1. Al<sub>3</sub>CoW<sub>2</sub> (space group R-3m): HSE06 N(E) within ~0.2 eV of E<sub>F</sub> 0.143 states/eV per atom
2. Mo4UC4 (space group I4/m, #87): r²SCAN elastic constant C<sub>33</sub> 402.9 GPa, elastic constant C<sub>44</sub> 135.8 GPa, ν<sub>H</sub> 0.291, polycrystalline P-wave velocity 6.113 km/s, shear sound speed (polycrystalline) 3.317 km/s, Debye temperature from elastic wave velocities 479.6 K
3. PdNiSr<sub>2</sub> (space group P6<sub>3</sub>/mmc): HSE06 V/N 31.8 Å^3/atom
4. AlCd<sub>7</sub> (space group Fm-3m): mBEEF V/N 21.2 Å^3/atom
5. AuPd2In2 (space group I4mm): PBEsol N(E) within ~0.2 eV of E<sub>F</sub> 0.393 states/eV per atom
6. VS<sub>2</sub>H (space group R3m): HSE06+D3(BJ) calculated lowest direct bandgap 2.774 eV, harmonic average of the effective mass of holes over crystal directions 2.174 m0, G<sub>VRH</sub> 50.73 GPa, Hill Young's modulus E<sub>H</sub> 124.0 GPa, elastic constant C<sub>11</sub> 267.1 GPa, elastic constant C<sub>12</sub> 81.02 GPa
7. Fe<sub>2</sub>P<sub>2</sub>O<sub>7</sub> (space group C2/m), +1% axial strain along [010] at fixed cross-section: PBEsol largest single-site spin moment (m<sub>max</sub>) 3.606 μB, elastic strain energy 0.381 meV atom⁻¹, longitudinal stress in uniaxial tension (+) or compression (−) 1.655 GPa
8. ScLaSe3 (space group P21/m): PBEsol (remark: doubtful) direction-averaged optical dielectric constant 9.838, static refractive index n(0) averaged over directions 3.136
9. Ge<sub>2</sub>SnSi<sub>3</sub>C<sub>6</sub> (space group P1): r²SCAN unit-cell parameter a 5.599 Å, cell length b 5.603 Å, lattice parameter c 5.702 Å, density ρ 4.781 g/cm³, average distance from each atom to its closest neighbor 1.796 Å
10. Pd<sub>2</sub>Cr (space group P2<sub>1</sub>/m): PET-OMat-S (machine-learned potential) ΔE<sub>f</sub> -0.01 eV atom⁻¹
11. Hf<sub>3</sub>Ge<sub>2</sub> (space group P4/mbm), strained +2.25% in shear between [001] and [110]: HSE03+SOC N(E) within ~0.2 eV of E<sub>F</sub> 0.542 states/eV per atom
12. Zr<sub>3</sub>TiS<sub>4</sub>Se<sub>4</sub> (space group P3m1), +0.5% axial strain in the [1-100] direction: rev-vdW-DF2 elastic strain energy 0.177 meV atom⁻¹, longitudinal stress in uniaxial tension (+) or compression (−) 0.577 GPa
13. GaInPSb (space group P3m1): GW (G₀W₀@HSE06) calculated lowest direct bandgap 0.706 eV
14. Ti<sub>3</sub>Sc<sub>2</sub>N<sub>4</sub> (space group P-3m1): LDA V/N 10.7 Å^3/atom
15. YGeTaO<sub>6</sub> (space group P-31c): r²SCAN V/N 12.2 Å^3/atom
16. Al<sub>4</sub>AuNi<sub>2</sub> (space group R-3m), at the lattice parameters of Ni<sub>2</sub>CuAl<sub>4</sub>: PBEsol N(E) within ~0.2 eV of E<sub>F</sub> 0.449 states/eV per atom
17. PdAu2 (space group Fmmm): PBEsol V/N 16.1 Å^3/atom
18. PbCdP<sub>2</sub> (space group P-4m2): SevenNet-l3i5 (machine-learned potential) G<sub>VRH</sub> 20.45 GPa, Hill Young's modulus E<sub>H</sub> 53.91 GPa, elastic constant C<sub>11</sub> 84.00 GPa, elastic constant C<sub>12</sub> 25.71 GPa, elastic constant C<sub>13</sub> 39.37 GPa, elastic constant C<sub>33</sub> 67.11 GPa
19. ScYLa<sub>2</sub>O<sub>6</sub> (space group P-6m2): SevenNet-0 (machine-learned potential) V/N 19.8 Å^3/atom
20. argyrodite Li<sub>6</sub>PO<sub>5</sub>Br, under biaxial strain of +0.5% in the (001) plane: HSE06 calculated lowest direct bandgap 7.058 eV, elastic strain energy 0.117 meV atom⁻¹, direction-averaged in-plane stress σ<sub>ip</sub> (positive for tension) 0.594 GPa
21. SnGeSi<sub>8</sub> (space group Imm2), +2% axial strain in the [001] direction: PBE0 calculated electronic band gap 1.43 eV
22. PbO2 (space group I41/amd), +3% biaxial strain in the (100) plane: PBEsol N(E) within ~0.2 eV of E<sub>F</sub> 0.751 states/eV per atom, elastic strain energy 15.61 meV atom⁻¹, direction-averaged in-plane stress σ<sub>ip</sub> (positive for tension) 4.747 GPa
23. BaSiN<sub>2</sub> (space group I-42d): LAK calculated lowest direct bandgap 3.031 eV [measured: BaSiN2 (Cmce): band gap 4.1 eV (powder, diffuse reflectance)]
24. Nb<sub>3</sub>ScYC<sub>4</sub> (space group Cm), under biaxial strain of +1.2% in the (001) plane: PET-OMAD-S (machine-learned potential) elastic strain energy 4.831 meV atom⁻¹, direction-averaged in-plane stress σ<sub>ip</sub> (positive for tension) 4.718 GPa